Calculated properties

scheelite-type lutetium vanadate, (110) in-plane biaxial strain of -0.5% | r2SCAN meta-GGA | volume 11.3 Å³/atom; vs lab value: unstrained LuVO4 (I41/amd): volume = 12.80 Å³/atom (298 K, diffraction)
zincblende gallium mononitride, (110) in-plane biaxial strain of -1.2% | PBEsol+D3(BJ) | volume 11.0 Å³/atom; vs lab value: unstrained GaN (P63mc): volume = 11.52 Å³/atom (diffraction)
Ga2 S1 Se3 Zn1 in P1 | DFT (PBEsol) | volume 22.7 Å³/atom
B2 N1 P1 in P-4m2, (110) in-plane biaxial strain of -1.2% | GFN1-xTB (tight binding) | volume 8.6 Å³/atom
Sc3Te2S2 in C2/m | PET-OMat-S (machine-learned potential) | volume 23.8 Å³/atom
cyclohexaselenium (elemental selenium), at 2 gigapascals | HSE06+D3 | volume 25.2 Å³/atom; vs lab value: Se (R-3) at ambient pressure: volume = 27.51 Å³/atom (diffraction)
PdSn2 in Pnnm | r²SCAN+rVV10 | volume 22.3 Å³/atom; vs lab value: PdSn2 (I41/acd): volume = 21.37 Å³/atom (diffraction)
Hf1 Pd1 Ti1 Zr1 in P4mm | SevenNet-0 (machine-learned potential) | volume 19.3 Å³/atom